DFT results

PET-OMat-S+D3(BJ) (machine-learned potential) gives SrAsH [R3m] a volume of 21.5 Å³ per atom.
r2SCAN gives Sc4BSb2 [I4/mmm, No. 139] ((100)-plane biaxial strain: -3%) a volume of 20.9 Å³ per atom.
Measurements on Mn2CoAl (F-43m) find a net moment of 0.482 μB/atom (on a polycrystal). HSE06 predicts that Mn2CoAl [F-43m] (-1.5% biaxial strain in the (110) plane) has a magnetic moment per atom of 2.01 Bohr magnetons per atom.
rVV10 predicts that V2LiNaS4 [P-3m1, No. 164] (keeping the NaLiTa2S4 lattice) has a bulk modulus B0 of 54 GPa.
HSE06 gives AuLuP2 [P4/nmm, No. 129] a theoretical band-gap energy of 0.00 eV.
rVV10 predicts that ScOI [C2/m, No. 12] ((100)-plane biaxial strain: -3%) has an average electron effective mass of 1.55 m₀.
HSE06 predicts that Rh8HfCd3 [P3m1, No. 156] has a D(E) averaged from about 0.4 eV below to about 0.4 eV above EF of 0.442 states/eV per atom.
HSE06 gives SnFe5 [P4/mmm, No. 123] a minimum optical phonon frequency ω_min at the Γ point (imaginary modes negative) of 96.79 cm⁻¹.